Simulation summary

MnSbO2I [P21/m] / DFT-r2SCAN (remark: not the ground state) / lowest zone-center optical phonon frequency (negative if imaginary): 39.68 cm-1
Mg4SSe3 [Cm] / DFT-HSE06 / volume: 25.4 A^3/atom
In2CuGa3O6 [C2/m], +1.5% (001) biaxial strain / r²SCAN+SOC / electronic DOS in a window of about ±0.4 eV centered on the Fermi energy: 0.204 states/eV per atom
Ti2MoRu [Fm-3m] / DFT (LDA) / elastic stiffness constant C44: 60.96 GPa / ν_VRH: 0.344 / speed of sound (longitudinal, polycrystalline): 6.195 km/s / polycrystalline shear wave velocity: 3.022 km/s / θD from the mean sound velocity: 416.9 K
V3Mn6AlGa2 [Immm] / DFT-PBEsol (remark: doubtful) / excess enthalpy over a mechanical mixture of Fm-3m VMn2Ga and Fm-3m VMn2Al: -1.411 meV per atom / ν_VRH: 0.295 / speed of sound (longitudinal, polycrystalline): 6.755 km/s / polycrystalline shear wave velocity: 3.641 km/s / θD from the mean sound velocity: 531.6 K
W4Rh [R-3m] / DFT-HSE06 / electronic DOS in a window of about ±0.2 eV centered on the Fermi energy: 0.937 states/eV per atom
Hf2NbAlC4 [Pmmm] / r²SCAN+SOC / ΔHf: -0.61 eV/atom
CaCd2GeSi [I4mm] / MACE-MPA-0 (machine-learned potential) / ΔHf: -0.21 eV/atom
Al2Se3 [Cc], -2% (001) biaxial strain / PBEsol+D3(BJ) / volume: 22.6 A^3/atom; vs experiment: unstrained Al2Se3 (Cc): volume = 24.63 Å³/atom (diffraction)
Ti2As [P-62m] / optB88-vdW / volume: 16.1 A^3/atom
YbCo2 [Fd-3m] / DFT-PBEsol / lowest zone-center optical phonon frequency (negative if imaginary): 118.9 cm-1
Rh2B3 [P63/mmc] / DFT-HSE06 / theoretical bandgap: 0.00 eV
YOs2Si2 [I4/mmm] / DFT (LDA) / electronic DOS in a window of about ±0.4 eV centered on the Fermi energy: 0.551 states/eV per atom
Mg3BeTe4 [P-43m] / DFT-PBEsol / maximum zone-centre phonon frequency ω_max of the modelled cell: 407.8 cm-1 / excess enthalpy over a mechanical mixture of F-43m BeTe and F-43m MgTe: 37.73 meV per atom
CaHgSe2 [R-3m] / PET-OMat-S+D3(BJ) (machine-learned potential) / ΔHf: -1.00 eV/atom
In2PbGeTe2 [Cm] / optPBE-vdW / theoretical bandgap: 0.00 eV